DFT results

Crystal & Symmetry & System & expt. & Theory & Remark & Cell volume per atom [Å³ per atom] \\
\hline
alpha-magnesium metal & - & - & volume = 23.24 Å³/atom (diffraction) & PBEsol & - & 22.5 \\
hawleyite (cadmium sulphide) & - & -1% biaxial strain in the (111) plane & unstrained CdS (F-43m): volume = 24.81 Å³/atom (diffraction) & MACE-MPA-0 (machine-learned potential) & - & 26.0 \\
rock-salt yttrium arsenide & - & - & volume = 24.21 Å³/atom (diffraction) & optB86b-vdW & - & 24.3 \\
CaPb$_{2}$P$_{2}$ & P$\bar{3}$m1 & - & - & r²SCAN & - & 28.0 \\
B3 beryllium telluride & - & -1% uniaxial strain along [111] & - & PBEsol & - & 21.9 \\
wurtzite aluminium phosphide & - & - & - & PBEsol & - & 20.5 \\
calcium fluoride & Fm$\bar{3}$m & -3% biaxial strain in the (001) plane & unstrained CaF2 (Fm-3m): volume = 13.59 Å³/atom (diffraction) & PBE & - & 13.4 \\
AlB2-type tantalum diboride & P6/mmm & - & volume = 8.90 Å³/atom (diffraction) & r²SCAN & - & 9.1 \\
zinc(II) oxide & - & +2.4% biaxial strain in the (0001) plane & unstrained ZnO (P63mc): volume = 11.80 Å³/atom (diffraction) & PBEsol & - & 12.1 \\
tetragonal platinum monosulfide & - & -0.5% uniaxial strain along [001] & unstrained PtS (P42/mmc): volume = 18.36 Å³/atom (diffraction) & GFN1-xTB (tight binding) & doubtful: it relaxed to a cell whose proportions differ from the given one's by over 8% & 18.6 \\
Ba$_{2}$LaTaO$_{6}$ & R$\bar{3}$ & - & - & PBEsol & - & 15.9 \\
fluorite-type cobalt disilicide & Fm$\bar{3}$m & -1% uniaxial strain along [001] & unstrained CoSi2 (Fm-3m): volume = 12.87 Å³/atom (diffraction) & GFN1-xTB (tight binding) & - & 13.7 \\
antimony thiophosphate & I$\bar{4}$ & - & SbPS4 (P-1): volume = 25.58 Å³/atom (293 K, diffraction) & AM05 & - & 24.6 \\
TaCo$_{2}$Al & P4/mmm & - & - & SevenNet-0 (machine-learned potential) & - & 13.0 \\
MgCu$_{2}$S$_{2}$ & I4/mmm & - & - & r²SCAN & - & 15.5 \\
B11 ZrAg & P4/nmm & - & volume = 19.85 Å³/atom (diffraction) & LDA & - & 18.8 \\
rock-salt SrSe & Fm-3m & - & volume = 30.23 Å³/atom (diffraction) & PET-OMat-S (machine-learned potential) & - & 31.3 \\
Cr3Si-type Ta$_{3}$Si & - & - & - & r²SCAN & - & 16.6 \\
WSiC$_{2}$ & P$\bar{4}$m2 & - & - & PBEsol & - & 11.7 \\
TiWN & I4$_{1}$md & - & - & PBEsol & - & 11.7 \\
LuAuGe & P6$_{3}$mc & +1.5% biaxial strain in the (0001) plane & unstrained LuAuGe (P63mc): volume = 19.68 Å³/atom (diffraction) & PET-OMAD-S (machine-learned potential) & - & 19.9 \\
niobium iron antimonide half-Heusler & - & - & - & r²SCAN & - & 17.3 \\
half-Heusler LiAlSi & - & - & volume = 17.38 Å³/atom (diffraction) & PET-OMAD-S (machine-learned potential) & - & 17.1 \\
Sc$_{2}$InAlN$_{4}$ & R3m & - & - & PET-MAD-S 1.6 (machine-learned potential) & - & 10.8 \\